Crystal & Symmetry & measured & Theory & Result \\
\hline
Pd3Ag2Ga8 & P2/m & - & r²SCAN & distance between the nearest palladium and gallium atoms 2.53 Å; distance between the nearest silver and gallium atoms 2.57 Å; shortest Ga–Ga bond length 2.58 Å \\
Zn$_{9}$Rh$_{2}$Ca$_{3}$ & Immm & - & r²SCAN & real part of the dielectric function at 633 nm -12; ε″(633 nm) 16 \\
monoclinic YMnCrO5 & P2_1/c, #14 & - & r2SCAN+U & E$_{f}$ -2.71 eV/atom \\
AgBSe$_{2}$ & Cm & - & r2SCAN+rVV10 shifted to the HSE06 gap & long-wavelength refractive index 2.50; ε$_{∞}$ 6.26; refractive index at 589 nm 2.84; zero-frequency electronic birefringence Δn(0) 0.232; 589 nm birefringence 0.292; photon energy hν at the 1 per micron onset of direct absorption 1.88 eV \\
ZrTeSe & C2/m & - & r2SCAN+rVV10 & E$_{F}$-referenced center of mass of the occupied Se 4p partial DOS -3.32 eV \\
AlPd$_{2}$Ca$_{2}$ & Fdd2 & - & r²SCAN & distance between the nearest palladium and aluminum atoms 2.49 Å; distance between the nearest calcium and palladium atoms 3.06 Å \\
Tl3PbMn2Cl9 & P-3m1 & - & r2SCAN+U+rVV10 shifted to the HSE06 gap & long-wavelength refractive index 1.97; ε$_{∞}$ 3.88; refractive index at 589 nm 2.03; zero-frequency electronic birefringence Δn(0) 0.027; 589 nm birefringence 0.030; V-number 23 \\
TlMgLi$_{2}$ & Fm-3m & - & r²SCAN & ω$_{p}$ 6.81 eV; root-mean-square Fermi velocity 10.7 ×10⁵ m/s; ρ·λ 11.5 ×10⁻¹⁶ Ω m² \\
hexagonal InGdO$_{3}$ & - & - & r²SCAN & opposite-spin valence band edge below the VBM 0.04 eV; E$_{CBM}$(opposite spin) − E$_{CBM}$ 0.03 eV \\
Np$_{5}$NaS$_{8}$ & I-4 & - & r²SCAN & net spin moment 0.00 μ_B/atom \\
KSi$_{2}$BO$_{6}$ & P2$_{1}$2$_{1}$2$_{1}$ & - & r²SCAN & E$_{f}$ -2.85 eV/atom \\
GaRu$_{2}$B & Cmcm & - & r²SCAN & L* 77; colour parameter a* 2; b* value 0.00; chroma (C*$_{ab}$) 2 \\
Ga$_{5}$Sr$_{2}$Ge$_{3}$ & P-4m2 & - & r²SCAN & B$_{0}$ 57 GPa \\
Cs3RbRe2O8 & C2/m & - & r2SCAN shifted to the HSE06 gap & long-wavelength refractive index 1.78; ε$_{∞}$ 3.15; refractive index at 589 nm 1.85; zero-frequency electronic birefringence Δn(0) 0.096; 589 nm birefringence 0.138; photon energy hν at the 1 per micron onset of direct absorption 2.27 eV \\
La3IO8 & Cmcm & - & HSE06 & theoretical minimum direct band gap 4.25 eV; theoretical band-gap energy (incl. SOC) 4.26 eV; theoretical direct gap E$_{g}$,dir with spin-orbit coupling included 4.26 eV \\
Zr$_{4}$CuTe$_{8}$ & F-43m & - & r2SCAN+rVV10 & N(E$_{F}$) including spin-orbit coupling 0.38 per eV per atom \\
IrFr$_{2}$F$_{6}$ & I4/mmm & - & r²SCAN & distance between the nearest iridium and fluorine atoms 1.93 Å; distance between the nearest francium and fluorine atoms 3.23 Å \\
TiTaPd4 & P4/mmm & - & r²SCAN & E$_{f}$ -0.55 eV/atom \\
Al$_{3}$Mn$_{4}$V$_{2}$ & P-3m1 & - & r²SCAN & distance between the nearest manganese and aluminum atoms 2.57 Å; distance between the nearest vanadium and manganese atoms 2.60 Å \\
SnCrRbSe$_{4}$ & Pm & - & r2SCAN+rVV10 & net spin moment 0.00 μ_B/atom \\
infinite-layer NiNdO$_{2}$ & - & - & r2SCAN+U & average interband dielectric loss factor ε″ over the 800–2500 nm band 4.5 \\
MgZn2Ga8 & C2/m & - & r²SCAN & elastic stiffness C44 12.2 GPa; elastic stiffness C55 6.6 GPa; elastic stiffness C66 3.7 GPa; elastic stiffness C15 -3.7 GPa; elastic stiffness C25 1.5 GPa; elastic stiffness C35 -5.1 GPa \\
Ho$_{3}$Li$_{4}$SbSe$_{8}$ & R-3m & - & r²SCAN & DOS effective mass m$_{d}$* of the conduction band 1.2 mₑ; effective conduction band density of states (300 K) 3.2e+19 cm^-3; energy offset of the second conduction band from the first 0.00 eV; effective mass (holes) 0.59 mₑ; valence-band density-of-states effective mass 1.9 mₑ; N$_{v}$ at 300 K 6.4e+19 cm^-3 \\
ceria (CeO$_{2}$) & - & shear modulus 82.7 GPa (cubic fluorite, ceramic, ultrasonic shear sound speed and XRD density), Young's modulus 200 GPa (ceramic, 297 K), Poisson's ratio 0.311 (cubic), density 7.13 g/cm³ (298 K), bulk modulus 220 GPa (fluorite) & r²SCAN & shear modulus μ 78.2 GPa; Young's modulus of elasticity 206 GPa; Poisson's ratio σ 0.32; mass per unit volume 7.11 g/cm^3; K 192 GPa; A$_{U}$ 0.92 \\
GaRh$_{4}$Mn$_{2}$Ge & R-3m & - & r²SCAN & E$_{f}$ -0.66 eV/atom \\
Pd$_{8}$Fe$_{2}$Ti & C2/m & - & r²SCAN & Ti 3d orbital occupancy per atom 2.6; E$_{F}$-referenced center of mass of the occupied Ti 3d partial DOS -2.55 eV; Fe 3d orbital occupancy per atom 6.4; E$_{F}$-referenced center of mass of the occupied Fe 3d partial DOS -3.87 eV; Pd 4d orbital occupancy per atom 9.3; E$_{F}$-referenced center of mass of the occupied Pd 4d partial DOS -3.14 eV \\
Sc3RhIn2GaGe2 & Amm2 & - & r²SCAN & average QTAIM atomic volume of Sc 12.2 Å3; average QTAIM atomic volume of Rh 22.3 Å3; average QTAIM atomic volume of In 21.1 Å3; average QTAIM atomic volume of Ga 16.6 Å3; average QTAIM atomic volume of Ge 26.3 Å3 \\
ZrTiCr4 & P-3m1 & - & r²SCAN & net spin moment 0.00 μ_B/atom \\
Pd$_{4}$LaGe & Cmmm & - & r²SCAN & Ge 4s orbital occupancy per atom 1.4; E$_{F}$-referenced center of mass of the occupied Ge 4s partial DOS -9.54 eV; Ge 4p orbital occupancy per atom 2.9; E$_{F}$-referenced center of mass of the occupied Ge 4p partial DOS -3.71 eV \\
TiS$_{2}$ & P6$_{3}$/mmc & TiS2 (C6 (CdI2 type), P-3m1): electron mass 1.5 m_e (9e+20 carriers per cm³, 298 K, n-type, slightly Ti-rich) & r2SCAN+rVV10 & electron effective mass m* 0.62 mₑ \\
Sr$_{2}$RaAs$_{2}$ & P-3m1 & - & r2SCAN+rVV10 & E$_{f}$ -1.31 eV/atom \\
CsTl2AgBr4 & Cmcm & - & r²SCAN & r²SCAN energy gap without spin-orbit interaction 2.82 eV \\